Computed values

Task: estimate the LDA result for a neutral tungsten monovacancy (VW) in a sheet of tungsten disulphide (36-site supercell).
Answer: IP 5.8 eV

Task: estimate the PBE+D3(BJ) result for a sheet of 1T-HfS2 in P-3m1 (3 layers).
Answer: IP 6.3 eV

Q: What does HSE06@PBE give for the tetragonal ordered Sn0.5Ge0.5O2(001) surface in I41/a, no. 88 (slab thickness = 8.2 Å)?
A: The IP is 9.2 eV.

Task: estimate the PBE result for the tetragonal ordered Mg0.5Zn0.5O(110) surface in P4/mmm, no. 123 (slab thickness = 6.4 Å).
Answer: IP 4.6 eV

Q: What does HSE06@PBE give for the (100) surface of ZrO2 in P42/nmc (9.0 Å film)?
A: The IP is 6.2 eV.

Task: estimate the LDA result for the tetragonal hafnia(100) surface in P42/nmc, no. 137 (slab thickness = 7.1 Å).
Answer: IP 6.0 eV

Task: estimate the LDA result for a 2D sheet of monoclinic aluminum monoselenide in C2/m, no. 12 (thickness of 2 layers).
Answer: IP 5.2 eV

Q: What does PBE give for a 2D sheet of gamma-gallium(II) selenide (1L)?
A: The IP is 5.8 eV.
In the lab, GaSe (P-6m2) shows an ionisation energy of 5.4 eV (ultraviolet photoemission in ultrahigh vacuum).

Q: What does LDA give for a sheet of SnSSe in P3m1 (4 layers) (remark: doubtful)?
A: The IP is 6.4 eV.

Task: estimate the r2SCAN result for the α-cristobalite germania(001) surface in P41212, no. 92 (slab thickness = 10.8 Å).
Answer: IP 8.3 eV

Task: estimate the PBE result for the trigonal ordered ZnS0.5Se0.5(11-20) surface in P3m1, no. 156 (slab thickness = 5.9 Å).
Answer: IP 6.1 eV

Q: What does r2SCAN give for the rutile stannic oxide(001) surface (slab thickness = 8.1 Å)?
A: The IP is 6.7 eV.
In experiments on SnO2 (P42/mnm), the ionisation energy is 7.9 eV (valence band maximum relative to vacuum).

Task: estimate the PBE0@PBE result for a sheet of Sb2Se2Te in R3m (1 layer) (remark: doubtful).
Answer: IP 5.9 eV

Q: What does PBE+D3(BJ) give for a 2D sheet of monoclinic ordered W0.5Mo0.5S2 in Cm, no. 8 (thickness of 2 layers) (remark: doubtful)?
A: The IP is 5.4 eV.

Q: What does PBE give for the trigonal ordered Ga0.5Al0.5As0.5Sb0.5(11-20) surface in P3m1, no. 156 (slab thickness = 8.4 Å)?
A: The IP is 5.0 eV.

Task: estimate the HSE06@PBE result for the monoclinic ordered Ga0.75Al0.25As0.5P0.5(010) surface in Cm, no. 8 (slab thickness = 7.9 Å).
Answer: IP 5.7 eV

Q: What does PBE+D3(BJ) give for a 2D sheet of hexagonal gallium(II) sulfide in P-6m2, no. 187 (thickness of 2 layers)?
A: The IP is 6.0 eV.
When GaS (P63/mmc) is measured, the ionisation energy is 6.5 eV (ultraviolet photoemission in ultrahigh vacuum).

Q: What does LDA give for the monoclinic ordered Sc0.25Al0.75N(010) surface in Cm, no. 8 (slab thickness = 8.1 Å)?
A: The IP is 5.2 eV.

Q: What does MS2 give for an aluminum substitutional on lead (AlPb) in a sheet of lead monoxide (Al doping level: 25%) (remark: doubtful)?
A: The IP is 2.9 eV.

Q: What does HSE06 give for the cubic carbon(111) surface in Fd-3m, no. 227 (10.3-Å-thick slab passivated with hydrogen)?
A: The IP is 4.2 eV.

Q: What does RPBE give for the rhombohedral NaMoO2(11-20) surface in R-3m, no. 166 (slab thickness = 5.6 Å)?
A: The IP is 1.6 eV.

Task: estimate the PBE result for the α-tin(111) surface (7.5-Å-thick slab passivated with hydrogen).
Answer: IP 4.5 eV

Q: What does optB88-vdW give for a sheet of Hf2SSe3 in C2/m (3 layers)?
A: The IP is 5.9 eV.

Task: estimate the r2SCAN result for a 2D sheet of ordered Sb2Se2.5S0.5.
Answer: IP 5.8 eV

Q: What does r2SCAN give for the rhombohedral Ga2NAs(11-20) surface in R3m, no. 160 (slab thickness = 5.4 Å)?
A: The IP is 5.1 eV.

Q: What does PBEsol give for the trigonal MnHgSeTe(11-20) surface in P3m1, no. 156 (slab thickness = 6.6 Å) (remark: not the ground state)?
A: The IP is 4.8 eV.

Task: estimate the PBE+D3(BJ) result for a 2D sheet of rhombohedral BiSbSe3 in R3m, no. 160 (thickness of 3 layers) (remark: doubtful).
Answer: IP 5.2 eV

Q: What does r2SCAN give for the (0001) surface of ilmenite-type MgSnO3 in R-3 (18.6 Å film)?
A: The IP is 6.3 eV.

Q: What does HSE06 give for the rhombohedral ordered Sn0.5Ge0.5Se0.5Te0.5(11-20) surface in R3m, no. 160 (slab thickness = 6.3 Å)?
A: The IP is 5.0 eV.

Task: estimate the PBE+D3(BJ) result for a sheet of Hf4ZrSe10 in C2/m (1 layer).
Answer: IP 5.5 eV

Q: What does PBEsol give for the tetragonal ordered In0.8Al0.2P0.8Sb0.2(100) surface in I-4, no. 82 (slab thickness = 18.7 Å)?
A: The IP is 4.6 eV.

Task: estimate the PBEsol result for the tetragonal ordered InP0.6Sb0.4(100) surface in I-4m2, no. 119 (slab thickness = 6.5 Å).
Answer: IP 4.7 eV